## Si2CSn in Pmm2, at 5 GPa
optB88-vdW results
density of states within about 0.2 eV of the Fermi level: 0.251 states/eV per atom
mean Fermi velocity: 8.321 10⁵ m/s

## WCrFe4 in P-3m1
PBE results
largest spin moment on one atom: 1.260 μB

## Mn2FeCo in Pmmm, +1.5% biaxial strain in the (001) plane
PBE results
density of states within about 0.2 eV of the Fermi level: 1.220 states/eV per atom
mean Fermi velocity: 2.254 10⁵ m/s
spin polarisation near the Fermi level: 49.90 %
largest spin moment on one atom: 2.266 μB

## NiPdCo in P3̄m1, No. 164
PBE results
remark: doubtful: it includes the strain energy of another functional's geometry
energy of formation: 0.11 eV per atom

## rock-salt ScP in Fm3̄m, No. 225
PBE results
volume: 18.7 Å³ per atom
experiment: volume 18.74 Å³/atom (diffraction)

## MoNiP₂ in P6₃/mmc, No. 194, +2.4% strain applied along the [0001] axis
PBEsol results
density of states within about 0.2 eV of the Fermi level: 0.310 states/eV per atom
energy relative to the unstrained cell: 5.933 meV/atom
uniaxial stress, positive in tension: 5.737 GPa

## Hg₆STe₅ in P4̄m2, No. 115
LDA results
calculated band gap: 0.00 eV

## Mo2Co in Fm-3m
PBEsol results
density of states within about 0.2 eV of the Fermi level: 1.303 states/eV per atom
mean Fermi velocity: 3.353 10⁵ m/s

## MgGeO₂ in Cmc2₁, No. 36, +0.75% strain applied along the [010] axis
rev-vdW-DF2 results
volume: 12.1 Å³ per atom

## W₂TiHfSi₄ in Pm, No. 6
r2SCAN results
energy of formation: -0.34 eV per atom

## AlAuAsI in R3m, No. 160
HSE06@PBE results
calculated smallest direct gap: 1.670 eV

## Al₃As₂Sb in P3m1, No. 156
LDA results
calculated smallest direct gap: 0.554 eV

## LuF3 in P-3m1, -1.2% biaxial strain in the (0001) plane
PBE results
lowest optical phonon at the zone centre (negative if imaginary): 150.2 cm⁻¹
mean electronic relative permittivity: 2.377
long-wavelength refractive index (mean over directions): 1.542
birefringence (extraordinary less ordinary index): 0.003
experiment: unstrained LuF3 (Pnma): electronic permittivity 2.367 (along b, 295 K, polarized infrared reflectance), refractive index 1.525 (at 589 nm, only one index listed)

## Pb₃CoLa₃Dy₂ in P6₃/mcm, No. 193
PBE results
energy of formation: -0.47 eV per atom

## AlGa₆InN₈ in P4̄2m, No. 111, (001)-plane biaxial strain: +2.4%
PBEsol results
volume: 12.3 Å³ per atom

## AlB2-type YB₂ in P6/mmm, No. 191, (0001)-plane biaxial strain: -2%
PBE results
strain normal to the (0001) plane: 1.017 %

## Al₂Ti in Cmmm, No. 65, (001)-plane biaxial strain: -2.4%
PET-OMAD-S (machine-learned potential) results
energy relative to the unstrained cell: 11.43 meV/atom
mean in-plane stress, positive in tension: -5.185 GPa

## Zn₃MgO₄ in P4/mmm, No. 123
PBEsol results
volume: 9.6 Å³ per atom

## WS2 in P63/mmc, +3.6% biaxial strain in the (0001) plane
GFN1-xTB (tight binding) results
volume: 18.1 Å³ per atom
experiment: unstrained WS2 (P63/mmc): volume 17.68 Å³/atom (diffraction)

## IrRuSe₄ in P2/m, No. 10
LDA results
remark: doubtful: it includes the strain energy of another functional's geometry
energy of formation: -0.16 eV per atom

## stishovite (SiO2) in P42/mnm, -3.6% uniaxial strain along [110], other dimensions held
GW (G0W0 from LDA) results
calculated smallest direct gap: 8.529 eV
experiment: unstrained SiO2 (P42/mnm): optical gap 8.75 eV (single crystal, 290 K, optical absorption threshold)

## Pb2ZrSnO6 in Fm-3m, on the lattice of Ba2ZrSnO6
r2SCAN results
mean distance to the nearest neighbour: 2.248 Å
mean distance from the Pb site to its 12 nearest neighbours: 2.948 Å

## PbMnCl₆ in R3, No. 146, keeping the MnGeCl₆ lattice
rev-vdW-DF2 results
largest spin moment on one atom: 2.767 μB

## SrBi2O6 in P-31m, -3% uniaxial strain along [0001]
BLYP results
volume: 17.5 Å³ per atom
experiment: unstrained SrBi2O6 (P-31m): volume 15.77 Å³/atom (diffraction)